DFT results

When Bi at the Zn position (Bi(Zn)) in ZnTe (zinc telluride) (No. 181) (1-in-12 replacement) is calculated with DFT (r2SCAN), the unit cell dimension a is 4.307 Å, the cell length c is 10.01 Å, the mean dopant–neighbour distance over the 4 closest atoms is 3.064 Å and the per-atom volume change ΔV/V0 is 3.756 %.
When La at the U position (La(U)) in UB₂ (uranium diboride) (No. 191) (1-in-12 replacement) is calculated with PET-OMat-S (machine-learned potential), the ΔE_sub is 1.99 eV.
We ran optB88-vdW on Li at the Sn position (Li(Sn)) in SnSb₂Te₄ (No. 166) (1-in-4 replacement) (remark: doubtful: it includes the strain energy of another functional's geometry) and found that its ΔE_sub is -0.88 eV.
In the lab, Ni3Al (Pm-3m) shows an ordered moment of 0.075 μB (cubic Cu3Au type (L1_2), for Ni, magnetisation). When γ′-trinickel aluminide (No. 221) is calculated with hybrid DFT (HSE06), the mean density of states in a window of roughly ±0.4 eV centred on EF is 0.239 states/eV per atom, the spin polarization near the Fermi level is 5.42 % and the highest spin moment of any atom is 0.519 Bohr magnetons.
We ran HISS on the (110) surface of CoPS (Pmn21) (13.3 Å film) and found that its calculated minimum direct band gap is 1.510 eV.
We ran TASK on a neutral Al monovacancy (V(Al)) (site 2 of 4) in Ga₂Al₄AsSb₅ (No. 156) (36-atom host supercell) and found that its calculated largest gap near EF is 0.476 eV and its calculated energy gap between occupied and unoccupied states is 0.000 eV.
We ran DFT (r2SCAN) on N at the O position (N(O)) (4-fold site) in pyrochlore manganese pyroantimonate (1-in-28 replacement) (remark: not the ground state) and found that its unit cell dimension a is 10.14 Å, its mean dopant–neighbour distance over the 4 closest atoms is 2.139 Å and its per-atom volume change ΔV/V0 is -0.250 %.
We ran PBEsol+D3(BJ) on a (001) slab of antiferroelectric potassium cyanide (15.8 Å slab) and found that its E_vac − E_CBM is 1.79 eV.
When neutral interstitial Y (Yᵢ) in YScCSe (No. 186) (supercell size: 32 atoms, reference: pure elements) is calculated with DFT-PBEsol, the formation enthalpy is 4.67 eV.
When Bi substituting for V in a sheet of HfVS2Se2 (1 in 6) is calculated with DFT-PBEsol, the E_vac − EF is 5.59 eV.
When La₂Pd₄Pt₂Ga (No. 12) is calculated with MACE-MPA-0 (machine-learned potential), the shear sound speed (polycrystalline) is 1.774 km s⁻¹ and the Debye characteristic temperature from elastic data is 220.7 K.
We ran DFT-PBEsol on Ti₁₂Ir₂CuNi (No. 202) and found that its mean density of states in a window of roughly ±0.4 eV centred on EF is 1.280 states/eV per atom and its Ti₆IrCu–Ti₆IrNi mixing energy (Pm3̄ endmembers as reference) is -2.140 meV atom⁻¹.
We ran DFT-PBEsol on neutral interstitial Cu (Cuᵢ) in Ni3TeO6-type Mn₂FeWO₆ (supercell size: 40 atoms, reference: pure elements) and found that its formation enthalpy is 3.08 eV.
When a film, in (010) orientation, of NiAgSe₃ (thickness ≈ 12 Å, indices referred to the ordered cell) is calculated with hybrid DFT (HSE06), the E_vac − EF is 5.21 eV.
When a (112̄0) slab of InNiO₃ (No. 161) (7.8 Å slab) is calculated with PBEsol+U (remark: doubtful: it includes the strain energy of another functional's geometry), the surface energy per unit area is 1.25 J/m^2.
We ran MS-B86bl on PbBiO2F (P21/m) (remark: doubtful) and found that its direction-averaged hole mass mh (harmonic mean) is 1.965 m_e.
When NbWIr₆ (No. 187) is calculated with DFT (r2SCAN), the unit cell dimension a is 5.530 Å and the cell length c is 4.418 Å.
When Al at the Po position (Al(Po)) in Cs₂PoBr₆ (No. 225) (1-in-4 replacement) is calculated with DFT (r2SCAN), the total spin moment per cell is 1 Bohr magnetons and the highest spin moment of any atom is 0.116 Bohr magnetons.
We ran r2SCAN+SOC on ZrNiSi (No. 62) and found that its mean density of states in a window of roughly ±0.4 eV centred on EF is 0.429 states/eV per atom.
When SrHfSb₂ (No. 166) is calculated with DFT (r2SCAN), the unit cell dimension a is 4.288 Å, the cell length c is 22.66 Å, the ρ is 7.034 g/cm^3, the average distance from each atom to its closest neighbor is 3.034 Å and the min. internuclear distance is 2.945 Å.
We ran AM05 on a neutral C interstitial in SrCuGaSi2 (I-4m2) (25-atom cell, from the pure elements) (remark: doubtful: it includes the strain energy of another functional's geometry) and found that its formation enthalpy is 2.20 eV.
When a sheet of MnCoTe2 (P-4m2) (2 layers) is calculated with hybrid DFT (HSE06) (remark: doubtful), the E_vac − EF is 5.14 eV.
When a neutral Ti antisite on the Pd site (Ti(Pd)) (site 3 of 5) in ordered Zr₀.₅Ti₀.₅Pd₇ (No. 123) (32-atom host supercell) is calculated with hybrid DFT (HSE06), the mean density of states in a window of roughly ±0.4 eV centred on EF is 0.472 states/eV per atom.
Experiment gives PtSi (Pnma) a work function of 5.4 eV (approximate mid-value of reported values). When the (001) surface of orthorhombic PtSi (Pnma) (11.8 Å film) is calculated with DFT-PBEsol, the E_vac − EF is 4.78 eV.
When Ba₂SnTe₃ (No. 15) is calculated with PET-OMAD-S (machine-learned potential), the Hill shear modulus is 15.36 GPa, the Young's modulus (Voigt–Reuss–Hill average) is 39.21 GPa, the Poisson's ratio from the Hill-averaged bulk and shear moduli is 0.276, the polycrystalline longitudinal sound velocity is 3.003 km s⁻¹, the shear sound speed (polycrystalline) is 1.669 km s⁻¹ and the Debye characteristic temperature from elastic data is 163.2 K.
We ran r2SCAN+D3(BJ)+SOC on HfZrSnS6 (R3) and found that its conduction-band effective mass is 0.57 m_e.
We ran hybrid DFT (HSE06) on Pt₆Cu₅Al (No. 65) (remark: doubtful: it includes the strain energy of another functional's geometry) and found that its ΔEf is -0.43 eV per atom.
When Sn substituting for Ti (14-fold site) in Ti (P6/mmm) (1 in 36) is calculated with MACE-MPA-0 (machine-learned potential), the ΔE_sub is -0.88 eV.
We ran LDA+U on a (110) slab of Pb₂Ti₃O₈ (No. 12) (16.0 Å slab) and found that its calculated minimum direct band gap is 2.731 eV.
When a two-dimensional structure of ZrMoS₂Te₂ (No. 8) (1-layer slab) is calculated with HISS (remark: doubtful), the calculated minimum direct band gap is 0.721 eV.
When Pt at the Pd position (Pt(Pd)) (site 2 of 2) in Fe₃Pd₂ (No. 123) (doped with 25% platinum) is calculated with WC, the mean density of states in a window of roughly ±0.4 eV centred on EF is 0.810 states/eV per atom, the spin polarization near the Fermi level is -56.93 %, the total spin moment per cell is 18.86 Bohr magnetons and the highest spin moment of any atom is 3.045 Bohr magnetons.
We ran DFT (r2SCAN) on TaNb5Ga2N2 (Amm2) and found that its volume is 14.5 Å³/atom.